Simulation summary

crystal  symmetry  case  theory  mean atomic volume [Å3/atom]  experiment
cubic AlPt₃  Pm3̄m  -  r²SCAN-L  15.0  -
rhombohedral ordered AlP₀.₇₅As₀.₂₅  R3̄m  -  PET-OMAD-S (machine-learned potential)  16.4  -
stannite Cu₂HgSiTe₄  -  -  HISS  27.9  -
MnGa2Se4  I-4  -  PET-OMat-S (machine-learned potential)  25.8  volume = 24.76 Å³/atom (diffraction)
K4ZnNiSe4  C2/m  -  SevenNet-l3i5 (machine-learned potential)  27.8  -
monoclinic ordered TaAl₀.₇₅Ga₀.₂₅B  Cm  -  MACE-MPA-0 (machine-learned potential)  12.6  -
tetragonal Cs₂I₄Se  I4/mmm  -  CHGNet 0.3.0+D3(BJ) (machine-learned potential)  49.5  -
monoclinic ordered K₀.₄Li₀.₆I  C2/m  -  DFT-PBEsol  33.3  -
monoclinic ordered NbAs₀.₇₅P₀.₂₅  C2  -  PET-OMAD-S (machine-learned potential)  16.8  -
cubic OTi₄  Pm3̄m  -  DFT-r2SCAN  14.3  -
cubic CoMn  Pm3̄m  under biaxial strain of +2.4% in the (110) plane  DFT-PBEsol  11.4  -
CdZnSSe  R3m  -  DFT-r2SCAN  24.0  -
tetragonal Cd₃GaPt₄  I4/mmm  -  DFT-PBEsol  16.1  -
monoclinic InNbO₄  C2/m  -  PET-OMAD-S (machine-learned potential)  14.3  InNbO4 (P2/c): volume = 11.96 Å³/atom (diffraction)
ScZrRh2  P4/mmm  -  OFR2  16.9  -
ZnAl2B6  P6/mmm  -  optB86b-vdW  8.7  -
orthorhombic Ca₃CuMnO₅  Imm2  -  AM05  12.2  -
orthorhombic BeS₂SeTeZn₃  Pmm2  -  DFT-HSE06  21.2  -
InSnF5  Immm  -1.5% biaxial strain in the (001) plane  DFT-r2SCAN  20.0  -
monoclinic AsCaZn  C2/m  -  N12  21.8  -
orthorhombic AuLiNb  Cmme  at 12 gigapascals  DFT-HSE06  14.5  -
cubic Ag₇Pt  Fm3̄m  -  DFT-r2SCAN  16.9  -
3R-MoS2  R3m  -1.5% uniaxial strain along [11-20]  SevenNet-0+D3(BJ) (machine-learned potential)  17.0  unstrained MoS2 (R3m): volume = 17.61 Å³/atom (diffraction)
MgZnPb2As4  I-4  -  r²SCAN+SOC  27.8  -
orthorhombic ordered In₂S₂Te₀.₅Se₀.₅  Imm2  -  DFT (LDA)  29.3  -
ε-In₂S₃  -  under biaxial strain of -1% in the (112̄0) plane  DFT-PBEsol  21.7  unstrained In2S3 (R-3c): volume = 21.83 Å³/atom (diffraction)
rhombohedral ordered Mg₀.₂Cd₀.₄Zn₀.₄Se  R3m  -  DFT-PBEsol  25.3  -
tetragonal ordered HgSn₀.₅Ge₀.₅As₂  I4̄  -  DFT (LDA)  26.1  -
orthorhombic CdGa₂O₄  Imma  -  DFT-PBEsol  11.4  -
Sr2SnO4  Cmce  -3% biaxial strain in the (100) plane  DFT-HSE06  14.3  -
Sc2C  R-3m  -  DFT-r2SCAN  17.7  -
trigonal As₃B₂Ga₄Sb₃  P3m1  -  r²SCAN+SOC  22.7  -